PBE predicts that Fe4Pt2NiPdB4 [Amm2] has a crystallographic density Dx of 10.91 g/cm3, a lattice constant a of 4.531 angstrom, a b of 7.311 angstrom and a cell parameter along the c axis of 7.554 angstrom.
LDA predicts that a neutral titanium-on-zirconium antisite defect in ZrTiNO [R3m] (28-atom supercell, elemental reference states) (remark: doubtful: it includes the strain energy of another functional's geometry) has a defect formation enthalpy ΔHf of 0.36 eV.
PBEsol predicts that a neutral silicon-site vacancy (site 1 of 3) in Sn₂CSi₅ [Cmm2] (32-atom supercell, elemental reference states) has a defect formation enthalpy ΔHf of 0.80 eV.
HSE06@PBE gives Al₅GaN₄AsP [P3] a calculated bandgap energy of 1.42 eV.
PBE+D3(BJ) predicts that the (11-20) surface of Cd2SSe [R3m] (4.2 Å film) has an IP of 5.79 eV.
PBEsol gives a phosphorus atom occupying a sulfur lattice site in a sheet of MoSSe (+1% in-plane biaxial strain, 1 in 12 substituted) (remark: doubtful) an electron affinity of 5.03 eV.
PBEsol predicts that InGaAl₂O₆ [Cm] has a directionally averaged hole effective mass (harmonic mean) of 2.636 m_e, a GH of 67.72 GPa, a VRH-averaged elastic modulus E of 178.2 GPa, an isotropic Poisson ratio (VRH) of 0.316, a longitudinal wave speed cL in a polycrystal of 7.000 km/s and a transverse elastic wave velocity in the polycrystal of 3.634 km/s.
PET-OMAD-S (machine-learned potential) predicts that In substituting for Si in beta-tin Si [I41/amd] (1 in 48) has a ΔE_sub of 0.79 eV.
WC predicts that a (11-20)-oriented Mn₂SbBi surface [P-6m2] (4.2-Å-thick slab) has a magnetic moment per atom of 1.66 μ_B/atom.
revPBE predicts that In₃Ag [I4/mmm] has a DOS within ~0.4 eV of EF of 0.427 states/eV per atom.
PBE predicts that CrVO4-type FeVO₄ (remark: not the ground state) has a largest local magnetic moment (spin contribution) of 3.980 μ_B. In experiments on FeVO4 (P-1), the ordered moment is 4.51 μB (for Fe, the largest of three sites, along the ellipse's major axis, at 2 K, by neutron diffraction).
HSE06@PBE predicts that ferroelectric LiNbO₃ [R3c] has a calculated bandgap energy of 5.45 eV. As measured, it has an optical gap of 3.8 eV (single crystal, approximate, absorption edge at 330 nm).
r²SCAN+rVV10 gives a tantalum atom occupying a tungsten lattice site in WMoO₆ [Pc] (site fraction 1/4) (remark: doubtful: the moment doesn't fit the electron count, so bands are partly filled on this k-mesh) a calculated maximum bandgap in the neighbourhood of the Fermi energy of 1.725 eV and a calculated highest occupied to lowest unoccupied eigenvalue gap of 0.000 eV.
vdW-DF predicts that the (10-10) surface of CrFe2 [P-3m1] (13.7 Å film) has a DOS within ~0.2 eV of EF of 1.022 states/eV per atom, a spin polarization near EF of 6.82 % and a largest local magnetic moment (spin contribution) of 2.357 μ_B.
PBE+D3(BJ) predicts that an iodine atom occupying a selenium lattice site (site 1 of 3) in HfPtSSe₃ [P3m1] (site fraction 1/12) has a DOS within ~0.4 eV of EF of 0.221 states/eV per atom.
PBEsol predicts that a (1 1 0)-oriented SiGeC₂ surface [P4/mmm] (6.4-Å-thick slab) (remark: doubtful: it includes the strain energy of another functional's geometry) has an E_surf of 1.14 J/m2.
LDA predicts that a two-dimensional (2D) nanosheet of PbO [P4/nmm] (2 layers thick) has an IP of 4.57 eV.
SevenNet-0 (machine-learned potential) predicts that CsHSeO₄ [P2₁/c] has a volume of 19.4 Å³/atom.
rSCAN gives a (1 1 1)-oriented Au surface [Im-3m] (9.4-Å-thick slab) a vacuum work function of 5.02 eV. In experiments on Au (Fm-3m), the work function is 5.3 eV (single crystal, (111) face).
PBE predicts that a neutral phosphorus-site vacancy in zuktamrurite (FeP₂) (24 atoms/cell) has a calculated highest occupied to lowest unoccupied eigenvalue gap of 0.000 eV.
rev-vdW-DF2 predicts that a sheet of PbSn2O3 [P21/m] (2 layers) has an electron affinity of 3.20 eV.
PBE+D3(BJ) predicts that Sb₄S₃Se₃ [Pm] has a lattice constant a of 11.12 angstrom, a b of 3.918 angstrom, a cell parameter along the c axis of 11.51 angstrom, a crystallographic density Dx of 5.433 g/cm3, an average distance from each atom to its closest neighbor of 2.605 angstrom and a β angle of the conventional unit cell of 90.13 deg.
PBEsol gives a (0 0 1)-oriented TiSe surface [Pnma] (12.3-Å-thick slab) an average distance from each atom to its closest neighbor of 2.503 angstrom, a distance between the top and bottom atomic planes of the slab of 11.25 angstrom and a shortest interatomic distance d_min of 2.441 angstrom.
r²SCAN+rVV10 gives Bi substituting for Hf (site 2 of 2) in Hf3ZrN4 [Imm2] (16.7% Bi) a DOS within ~0.4 eV of EF of 0.259 states/eV per atom.